First-principles data

Compound & Symmetry & Case & Functional & Remark & Result & observed \\
\hline
zinc-blende InSb & F-43m & +2.4% uniaxial strain along [001] & r2SCAN & without LO-TO splitting & top zone-centre optical mode 172 cm^-1 & unstrained InSb (zinc blende, F-43m): highest zone-centre phonon = 180 cm⁻¹ (Raman spectroscopy) \\
Pb3ZnS4 & Amm2 & - & r2SCAN & without LO-TO splitting & top zone-centre optical mode 283 cm^-1 & - \\
Rb6OPo2 & P-3m1 & - & r2SCAN & - & formation energy -1.12 eV/atom & - \\
Ti$_2$InN & R-3m, no. 166 & - & r2SCAN+SOC & - & volume 14.3 A^3/atom & - \\
paraelectric BaAl$_2$O$_4$ & - & - & PBEsol & - & calculated E$_g$^dir 4.142 eV & BaAl2O4 (P63): optical gap = 6.5 eV (roughly, at 10 K, by ultraviolet excitation spectroscopy, on a powder) \\
Ni4AuSn3 & P4/mmm & - & SevenNet-l3i5 (machine-learned potential) & - & volume 15.5 A^3/atom & - \\
NaBeSb & P63/mmc & - & r2SCAN & - & calculated density 3.683 g cm⁻³; mean nearest-neighbour distance 2.711 angstrom; a 4.153 angstrom; c lattice constant 9.283 angstrom; average nearest-neighbor distance around Sb (CN = 3) 2.398 angstrom & density = 3.71 g/cm³ (Ni2In type, directly measured density), a = 4.144, c = 9.32 Å (single crystal, powder and single-crystal diffraction) \\
MgGa$_2$SiN$_4$ & I-42m, no. 121 & (001) plane strained biaxially by +3% & GW (G0W0@r2SCAN) & - & calculated E$_g$^dir 4.340 eV & - \\
Zn2SnO4 & Pbam & - & r2SCAN+rVV10 & - & calculated E$_g$^dir 2.050 eV & - \\
ScInS2 & P63/mmc & - & N12 & - & low-frequency dielectric constant 50.7 & - \\
FeCuZn$_6$ & P4/mmm, no. 123 & - & PBEsol & not the ground state & C$_{13}$ 110.9 GPa; C$_{33}$ 160.4 GPa; C$_{44}$ 66.19 GPa; maximum spin magnetic moment on a single atom 1.884 Bohr magnetons; ν$_{VRH}$ 0.339; longitudinal sound speed in the polycrystalline material 4.684 km s⁻¹ & - \\
SiAsN & P2$_1$3, no. 198 & - & r2SCAN & - & effective mass of electrons 0.29 m0 & - \\
CsHF$_2$ & R-3m, no. 166 & - & r2SCAN & doubtful: two programs disagree under PBEsol; without LO-TO splitting & top zone-centre optical mode 1320 cm^-1 & - \\
Bi4As2S3 & P-3m1 & - & rVV10 & - & lowest Γ-point phonon frequency excluding acoustic modes (imaginary reported as negative) -30.98 cm^-1 & - \\
MgTiIrZn & F-43m, no. 216 & - & PBEsol & - & lowest Γ-point phonon frequency excluding acoustic modes (imaginary reported as negative) 111.7 cm^-1; electron-phonon coupling parameter 0.520; electronic MFP λ$_e$ (T = 300 K) 2.869 nm & - \\
Be1 Hg1 S2 Se2 Zn2 & P2 & strained +3% in shear between [001] and [010] & HSE06 & - & calculated band gap E$_g$ 2.07 eV & - \\
Cd$_2$Ge$_2$AsP$_3$ & C2, no. 5 & - & HSE06 & - & calculated band gap E$_g$ 1.35 eV & - \\
Pt$_2$Cu$_3$ & R-3m, no. 166 & (0001) plane strained biaxially by +2.4% & PBEsol & - & DOS within ~0.2 eV of E$_F$ 0.402 states/eV per atom; ΔE vs. the undeformed cell 16.49 meV/atom; mean biaxial stress (tension positive) 7.936 GPa & - \\
Nb$_2$SiC & P6$_3$/mmc, no. 194 & using the Nb$_2$GaC cell parameters & r2SCAN & - & phonon contribution to the basal-plane electrical resistivity at 300 K 23.22 μΩ·cm; ρ$_{ph}$(300 K) along c 43.39 μΩ·cm; electron-phonon coupling parameter 0.794; electronic MFP λ$_e$ (T = 300 K) 3.860 nm & - \\
LaGaAsF & P4/nmm, no. 129 & - & PET-MAD-S 1.6 (machine-learned potential) & - & volume 20.5 A^3/atom & - \\
V$_4$As$_2$CN & P-3m1, no. 164 & - & HSE06 & - & calculated band gap E$_g$ 0.00 eV & - \\
BeTe & Fm-3m, no. 225 & - & PET-OMAD-S (machine-learned potential) & - & formation energy 0.08 eV/atom & - \\
Mg$_3$CdO$_4$ & Imm2, no. 44 & - & PBEsol & - & lowest Γ-point phonon frequency excluding acoustic modes (imaginary reported as negative) 121.9 cm^-1 & - \\
W$_2$N & P6$_3$/mmc, no. 194 & (10-10) plane strained biaxially by +3% & PBEsol & - & volume 12.3 A^3/atom & - \\